LaTe$_{3}$ in Cmcm
functional: r2SCAN0
formation enthalpy: -1.33 eV/atom

antifluorite Li2Te in Fm-3m
functional: HSE06
formation enthalpy: -1.17 eV/atom
expt.: formation enthalpy -355.64 kJ/mol (298.15 K)

YGG (Y$_{3}$Ga$_{5}$O$_{12}$)
functional: SCAN
cell length a: 12.277 Å
expt.: a = 12.273 Å

rock-salt NaCl in Fm-3m
functional: HSEsol
computed band gap: 6.45 eV
expt.: band gap 8.5 eV (NaCl type)

ulexite (NaCaB$_{5}$O$_{6}$(OH)$_{6}$·5H$_{2}$O)
functional: vdW-DF3-opt2
formation enthalpy: -1.72 eV/atom

fluorite ThO$_{2}$
functional: rev-vdW-DF2
computed E$_{g}$ (direct): 4.49 eV
expt.: band gap 5.75 eV

sphalerite-type CuF
functional: r2SCAN+rVV10
formation enthalpy: -0.92 eV/atom

LaOs$_{2}$ in P6$_{3}$/mmc
functional: r2SCAN
formation enthalpy: -0.07 eV/atom

NaCl-type SrO, r2SCAN-optimized structure
functional: DD-r2SCANH with spin-orbit coupling
computed band gap: 6.11 eV
expt.: band gap 5.7 eV

Li$_{2}$MoO$_{3}$(TeO$_{3}$) in P2$_{1}$/c, r2SCAN-optimized structure
functional: HSE06
computed E$_{g}$ (direct): 4.35 eV

YAg in Pm-3m
functional: optB86b-vdW
cell volume per atom: 23.4 Å3/atom
expt.: volume 23.52 Å³/atom (diffraction)

L12 Mn3Ir in Pm-3m
functional: MACE-MPA-0 (a learned potential that was trained on PBE), at its own relaxed structure and not DFT's
formation enthalpy: -0.12 eV/atom

monoclinic Sr$_{2}$CaWO$_{6}$
functional: SCAN
cell volume per atom: 13.7 Å3/atom
expt.: volume 13.84 Å³/atom (293 K, diffraction)

Zr$_{2}$SnC MAX phase
functional: MS2
shear modulus (isotropic average): 88.0 GPa
isotropic Young's modulus: 217 GPa
polycrystalline Poisson's ratio ν: 0.233
elastic tensor component C$_{11}$: 241 GPa
elastic tensor component C$_{12}$: 65.0 GPa
elastic tensor component C$_{13}$: 92.1 GPa
expt.: Young's modulus 178 GPa

Rb$_{4}$Ge(P$_{2}$Se$_{6}$)$_{2}$ in Pca2$_{1}$
functional: r2SCAN0
cell length a: 14.487 Å
lattice parameter b: 7.511 Å
c: 24.529 Å
expt.: a = 14.188, b = 7.357, c = 24.291 Å (293 K, diffraction, on the paper's own axes)

alpha-MoO3 in Pnma
functional: revPBE
remark: it relaxed far from the starting structure; the highest polar mode's
TO phonon frequency at Γ: 1017 cm^-1

Tl$_{3}$AsSe$_{3}$ in R3m, r2SCAN+rVV10 optimized structure
functional: HSE06 with spin-orbit coupling
computed E$_{g}$ (direct): 0.92 eV
expt.: band gap 1.3 eV

ScPd in Pm-3m
functional: PBE+D3
cell length a: 3.267 Å
expt.: a = 3.282 Å (CsCl type)

Ba$_{3}$GeS$_{5}$ in Pnma
functional: LAK
computed E$_{g}$ (direct): 2.81 eV
expt.: band gap 3.0 eV (orthorhombic, single crystal)

CsCeCdSe$_{3}$ in Cmcm
functional: rev-vdW-DF2
cell length a: 4.394 Å
lattice parameter b: 15.745 Å
c: 11.371 Å
expt.: a = 4.388, b = 15.758, c = 11.424 Å (153 K, diffraction, on the paper's own axes)

Ca2Ta2O7 in C2
functional: r2SCAN
remark: of the electrons alone, at long wavelengths
refr. index: 2.07
optical birefringence: 0.0122

olivine-type Tm$_{2}$ZnS$_{4}$
functional: rev-vdW-DF2
formation enthalpy: -1.78 eV/atom

paratellurite (TeO$_{2}$)
functional: r2SCAN+D3
clamped-ion dielectric permittivity ε(∞): 5.13
expt.: electronic permittivity 5.38 (alpha, tetragonal paratellurite, single crystal, along c, 300 K, FT-IR reflectance)

CdI2-type TiCl$_{2}$
functional: PBE
cell volume per atom: 24.4 Å3/atom

BeAl2O4 in Pnma
functional: SCAN
cell length a: 9.381 Å
lattice parameter b: 5.463 Å
c: 4.414 Å
expt.: a = 9.404, b = 5.476, c = 4.427 Å (diffraction, on the paper's own axes)

Y$_{3}$Sc$_{2}$Al$_{3}$O$_{12}$ garnet
functional: revPBE+D3
cell volume per atom: 11.7 Å3/atom
expt.: volume 11.55 Å³/atom (diffraction)

TlTaS$_{3}$ in Pnma
functional: r2SCAN+rVV10
cell length a: 9.194 Å
lattice parameter b: 3.503 Å
c: 14.274 Å
expt.: a = 9.228, b = 3.503, c = 14.209 Å (diffraction, on the paper's own axes)

Ca12Al14O33 in I-4
functional: revTPSS
cell length a: 12.048 Å
c: 11.953 Å

TaCl$_{3}$ in C2/m
functional: AM05
remark: it relaxed far from the starting structure
net magnetic moment μ: 0.00 μ_B/atom

Cs$_{2}$MgGe$_{3}$Se$_{8}$ in P2$_{1}$2$_{1}$2$_{1}$
functional: optB86b-vdW
cell volume per atom: 30.8 Å3/atom
expt.: volume 30.95 Å³/atom (293 K, diffraction)

Zr5Sn3 in P63/mcm
functional: HSEsol
cell length a: 8.426 Å
c: 5.721 Å
expt.: a = 8.461, c = 5.777 Å (hexagonal Mn5Si3-type, powder XRD Rietveld refinement)

scheelite-type CaMoO$_{4}$ in I4$_{1}$/a
functional: r2SCAN+rVV10
bulk modulus B: 90 GPa
expt.: bulk modulus 81.92 GPa (293 K, adiabatic, Hill average from single-crystal elastic constants)